Computed values

* tetragonal Ga1 In1 S2 (No. 123): GGA-PBEsol (remark: without LO-TO splitting) maximum zone-center phonon frequency (no LO-TO splitting) 249 cm⁻¹
* ScGe2SbTe5 (P3m1), -2% biaxial strain in the (0001) plane: rev-vdW-DF2 strain perpendicular to the (0001) plane 1.612 %
* tetragonal Co1 F2 (No. 136): MACE-MPA-0 (machine-learned potential) (remark: without LO-TO splitting) maximum zone-center phonon frequency (no LO-TO splitting) 409 cm⁻¹
* CuPt-ordered GaAlAs2 (No. 160), -1.5% uniaxial deformation along [1-100]: PET-OMat-S (machine-learned potential) (remark: without LO-TO splitting) maximum zone-center phonon frequency (no LO-TO splitting) 351 cm⁻¹
* WC-type VN: GFN1-xTB (tight binding) energy relative to the rock-salt phase 130.3 meV atom⁻¹
* trigonal Cd1 O2 Zn1 (No. 156): SevenNet-l3i5 (machine-learned potential) Hill shear modulus 25.78 GPa, E_VRH 71.73 GPa, elastic stiffness c11 138.3 GPa, elastic stiffness c12 87.49 GPa, elastic stiffness c13 90.72 GPa, elastic stiffness c33 184.6 GPa
* Y3In5N8 (Cmm2), -2.4% biaxial strain in the (001) plane: LDA V/N 12.5 Å³/atom
* rhombohedral As1 Cl1 Hg2 (No. 160): GGA-PBE formation enthalpy -0.21 eV/atom
* orthorhombic Be3 Hg1 S2 Se2 (No. 25), ε_biax = +2% in the (010) plane, all other strains zero: PBEsol+D3(BJ) electron effective mass 0.21 mₑ
* tetragonal Co3 Nb2 Ta1 (No. 123), without spin polarization: GGA-PBEsol calculated energy gap 0.00 eV
* 2H-AuAlO2 (P63/mmc): GGA-PBEsol V/N 11.1 Å³/atom
* CdCoBr4, sheet, -2% biaxial strain in its plane: GGA-PBE IP 6.16 eV
* trigonal Mo2 N3 V1 (No. 164), at 1.5 GPa: RPBE density of electronic states g(E) within roughly 0.2 eV on either side of the Fermi level 0.743 states/eV per atom
* YCo5 (P6/mmm), -1% biaxial strain in the (10-10) plane: GGA-PBE V/N 13.6 Å³/atom; vs experiment: unstrained YCo5 (P6/mmm): volume = 13.88 Å³/atom (diffraction)
* trigonal Mg4 S3 Te1 (No. 156): GGA-PBEsol electron effective mass 0.24 mₑ
* cubic Ag1 In1 Li2 (No. 216): GGA-PBEsol minimum optical phonon frequency ω_min at the Γ point (imaginary modes negative) 126.9 cm⁻¹
* monoclinic Al1 Ga2 In1 O6 (No. 8), -0.8% isotropic strain within the (001) plane: GGA-PBE electron effective mass 0.26 mₑ
* MgSn2O3, sheet, +4% uniaxial strain along a shortest lattice vector, other dimensions held: GGA-PBE electron effective mass 0.89 mₑ
* monoclinic Al1 Ga1 Lu2 O6 (No. 8): GGA-PBE electron effective mass 0.35 mₑ
* rhombohedral Cd2 Mg1 S5 Zn2 (No. 160), at 6 GPa: mBJ directionally averaged hole effective mass (harmonic mean) 0.722 mₑ
* SiWO5 (I4mm), at 6 GPa: GGA-PBE calculated energy gap 1.67 eV
* MgIr2Si (Fm-3m): GGA-PBEsol (remark: without LO-TO splitting) maximum zone-center phonon frequency (no LO-TO splitting) 381 cm⁻¹
* cubic BAs: GW (G0W0 from LDA) calculated energy gap 1.88 eV; vs experiment: band gap = 1.82 eV (cubic (zinc blende), single crystal, 300 K, UV-visible absorption)
* rhombohedral O6 Pb2 Sn1 Ti1 (No. 160), -0.8% uniaxial deformation along [0001]: GGA-PBE V/N 13.4 Å³/atom
* trigonal S2 Se1 Zn3 (No. 156), +1.2% isotropic strain within the (0001) plane: Stillinger-Weber (force field) V/N 21.1 Å³/atom
* trigonal S3 Se1 Sn1 W1 (No. 156): SevenNet-l3i5 (machine-learned potential) (remark: doubtful: it includes the strain energy of another functional's geometry) formation enthalpy -0.33 eV/atom
* Fe3Co5B4 (Amm2), +2% uniaxial strain along [010]: PET-OMat-S (machine-learned potential) V/N 8.9 Å³/atom
* rhombohedral Cd2 S1 Te1 (No. 160): MACE-MPA-0 (machine-learned potential) V/N 31.3 Å³/atom
* rhombohedral Al2 Ba1 O6 Ti1 (No. 155): LDA minimum optical phonon frequency ω_min at the Γ point (imaginary modes negative) -332.2 cm⁻¹
* ZrO2 (P42/nmc): CHGNet 0.3.0 (machine-learned potential) (remark: without LO-TO splitting) maximum zone-center phonon frequency (no LO-TO splitting) 576 cm⁻¹; vs experiment: highest zone-centre phonon = 648 cm⁻¹ (tetragonal, powder, Raman spectroscopy)
* monoclinic O5 Ta1 V1 (No. 11): PET-OMAD-S+D3(BJ) (machine-learned potential) V/N 12.7 Å³/atom; vs experiment: O5 Ta1 V1 (Pnma): volume = 16.19 Å³/atom (diffraction)
* CdZnTe2 (R3m): GGA-PBEsol V/N 31.0 Å³/atom